First-principles data

Q: What does DFT (r2SCAN) give for Ti3CrCN [Amm2]?
A: The net magnetization is 0.13 μB/atom.

Task: estimate the rev-vdW-DF2 result for monoclinic Br6 Mn1 Ru1 [#12] (cell parameters taken from CuRuBr6).
Answer: net magnetization 0.68 μB/atom

Q: What does BEEF-vdW give for rutile VO2 [P42/mnm] (spins up-up-down-down)?
A: The net magnetization is 0.00 μB/atom.

Task: estimate the DFT-LDA result for UPdSb2 [P4/nmm] (+3% biaxial strain in the (001) plane).
Answer: net magnetization 0.00 μB/atom

Q: What does DFT (r2SCAN) give for Co3Sn2S2 [R-3m]?
A: The net magnetization is 0.14 μB/atom.
In the lab, Co3Sn2S2 (R-3m) shows a net moment of 0.129 μB/atom (roughly, at 2 K, by SQUID magnetometry, on a single crystal).

Q: What does DFT (r2SCAN) give for D019 Fe3Ga ((0001)-plane biaxial strain: +1.5%)?
A: The net magnetization is 1.81 μB/atom.

Q: What does PBEsol+U give for rhombohedral Ag2 Mn1 O6 Se1 [#146] (uud state)?
A: The net magnetization is 0.10 μB/atom.

Task: estimate the DFT (r2SCAN) result for Pd9NiAg2 [P4/mmm] (-3% biaxial strain in the (001) plane) (remark: doubtful: the k-mesh, or the interpolation on it, may be too coarse).
Answer: net magnetization 0.23 μB/atom

Task: estimate the MS-B86bl result for Na2IrF6 [P-31m].
Answer: net magnetization 0.11 μB/atom

Q: What does WC give for tetragonal Cr1 Pt1 Rh6 [#123]?
A: The net magnetization is 0.08 μB/atom.

Q: What does DFT (r2SCAN) give for trigonal Al1 Cu1 F6 [#147] ((0001) biaxial strain, ε_∥ = -2.4%, ε_⊥ = 0) (remark: doubtful)?
A: The net magnetization is 0.08 μB/atom.

Q: What does DFT (PBEsol) give for trigonal Mn2 W7 [#164]?
A: The net magnetization is 0.24 μB/atom.

Task: estimate the DFT (PBEsol) result for orthorhombic Fe1 Mn1 Ni2 [#47] (remark: not the ground state).
Answer: net magnetization 1.20 μB/atom

Q: What does AM05+U+SOC give for Na5CoSeO2 [P4/mmm]?
A: The net magnetization is 0.22 μB/atom.

Task: estimate the DFT (PBEsol) result for tetragonal Co4 Cu1 [#87].
Answer: net magnetization 1.29 μB/atom

Task: estimate the AM05 result for cubic CrC (chromium monocarbide) [#225].
Answer: net magnetization 0.26 μB/atom

Q: What does DFT (r2SCAN) give for LaMn2 [Fd-3m] (remark: not the ground state)?
A: The net magnetization is 2.08 μB/atom.

Task: estimate the PBEsol+SOC result for orthorhombic Co7 Fe1 [#47].
Answer: net magnetization 1.74 μB/atom

Task: estimate the MVS result for tetragonal Fe2 Ge2 Y1 [#139].
Answer: net magnetization 0.99 μB/atom

Q: What does DFT (PBEsol) give for tetragonal Ag6 Al1 Co1 [#123] ((001)-plane biaxial strain: +2.25%)?
A: The net magnetization is 0.00 μB/atom.

Q: What does hybrid DFT (HSE06) give for AgMnO2 [P-1]?
A: The net magnetization is 0.00 μB/atom.

Task: estimate the HISS result for tetragonal Cr1 Ga1 Ni2 [#123].
Answer: net magnetization 1.21 μB/atom

Q: What does DFT (r2SCAN) give for tetragonal Co1 Ti2 [#139] (+2.4% strain along [110], no Poisson relaxation)?
A: The net magnetization is 0.18 μB/atom.

Task: estimate the DFT (PBEsol) result for cubic K3 Mo1 Se4 [#217] (cell parameters taken from K3MoS4).
Answer: net magnetization 0.09 μB/atom